B1 ZnSe; r²SCAN+D3(BJ); formation energy: -0.5 eV/atom [lab value: ZnSe (F-43m): formation enthalpy = -159.1 kJ/mol (298 K)]
GaAl2P2Sb [P3m1], +2% uniaxial strain along [0001]; PBEsol; lowest zone-center optical phonon frequency (negative if imaginary): 59.02 cm^-1
GaN; PBEsol; computed smallest valence-to-conduction band gap at the same k-point: 1.895 eV [lab value: band gap = 3.5 eV (wurtzite, 300 K)]
ordered Ba₀.₇₅Ca₀.₂₅S [Pm3̄m]; PET-OMAD-S (machine-learned potential) (remark: doubtful: the cell and its end members may not have kept one structure); energy relative to the composition-weighted average of CaS and BaS in their Fm3̄m forms: 81.05 meV/atom
TiMoN [I4₁md]; r2SCAN; resistivity–mean free path product in the basal plane: 11.96 10⁻¹⁶ Ω m²; (ρλ)_c: 17.63 10⁻¹⁶ Ω m²; Poisson's ratio from the Hill-averaged bulk and shear moduli: 0.305; longitudinal sound speed in the polycrystalline material: 7.054 km s⁻¹; polycrystalline transverse sound velocity: 3.734 km s⁻¹; ΘD (elastic): 543.2 K
cubic BP; WC; V/N: 12 Å3/atom [lab value: volume = 11.68 Å³/atom (diffraction)]
hexagonal diamond Si, +0.75% shear strain between [1-100] and [11-20]; PBEsol (remark: without LO-TO splitting); highest phonon wavenumber at q = 0 (without LO–TO splitting): 505 cm^-1 [lab value: unstrained Si (4-layer polytype, P63/mmc): highest zone-centre phonon = 516 cm⁻¹ (powder, Raman at room temperature)]
C [Fd-3m], at 8 GPa; PBEsol; cell parameter a: 3.536 Å; D_calc: 3.608 g/cm^3; average nearest-neighbor distance ⟨dNN⟩: 1.531 Å; minimum distance from C to its nearest neighbors: 1.531 Å; longest C–neighbour distance in the first coordination sphere: 1.531 Å; dilatation ΔV/V: -1.704 % [lab value: C (diamond, Fd-3m): a = 3.567 Å (298 K, recovered after high-pressure laser heating, powder XRD); C (diamond, Fd-3m) at ambient pressure: density = 3.52 g/cm³ (CVD)]
zincblende AlP, at 4 GPa; rSCAN; CBM effective mass: 0.31 mₑ
Sc4Se3N [Pm-3m]; PBE; bulk modulus B0: 97 GPa
ordered Cd₀.₅Zn₀.₅S [P6₃mc]; rev-vdW-DF2; hole effective mass (harmonic mean over directions): 0.367 mₑ
Ti₂RuC [P6₃/mmc]; PBEsol; elastic constant C33: 416.6 GPa; elastic constant C44: 36.70 GPa; Poisson's ratio from the Hill-averaged bulk and shear moduli: 0.344; longitudinal sound speed in the polycrystalline material: 6.789 km s⁻¹; polycrystalline transverse sound velocity: 3.310 km s⁻¹; ΘD (elastic): 479.6 K